Calculations on trigonal Te (at 0.5 gigapascals) with PBE+D3(BJ) yield a cell volume per atom of 31.6 Å3/atom. In experiments on Te (P3121) at ambient pressure, the volume is 33.99 Å³/atom (diffraction).

With GGA-PBEsol, we obtain for Sn<sub>6</sub>SSe<sub>3</sub>Te<sub>2</sub> in P3m1 a density of 6.265 g/cm³, a mean distance to the closest neighbouring atom of 2.990 Å, an a-axis lattice constant of 4.266 Å, a c lattice constant of 20.79 Å and a Sn-site bond distance averaged over the first neighbor shell of 3.016 Å.

With PET-OMat-S (machine-learned potential), we obtain for CdZnO2 in P3m1 (+0.75% biaxial strain in the (0001) plane) a lowest optical phonon frequency at Γ (imaginary shown as negative) of 71.76 cm⁻¹.

Calculations on SiO<sub>2</sub> in P3<sub>1</sub>21 with HSEsol yield a theoretical lowest direct bandgap of 8.051 eV. As measured, SiO2 (P42/mnm) has an optical gap of 8.75 eV (single crystal, 290 K, optical absorption threshold).

With PET-OMat-S (machine-learned potential), we obtain for TiGe3C4 in P3m1 (remark: without LO-TO splitting) a maximum zone-center phonon frequency (no LO-TO splitting) of 729 cm⁻¹.

With MACE-MPA-0 (machine-learned potential), we obtain for Sc<sub>2</sub>TaNbO<sub>8</sub> in Pnc2 a lowest optical phonon frequency at Γ (imaginary shown as negative) of 72.23 cm⁻¹.

Calculations on Al2PAs in R3m with DFT-LDA yield a hole eff. mass (directional harmonic avg.) of 0.274 m0.

With rev-vdW-DF2, we obtain for PbZnS<sub>2</sub> in R-3m (-4.5% (0001) biaxial strain, out-of-plane dimension fixed) a conduction-band effective mass of 0.16 m0.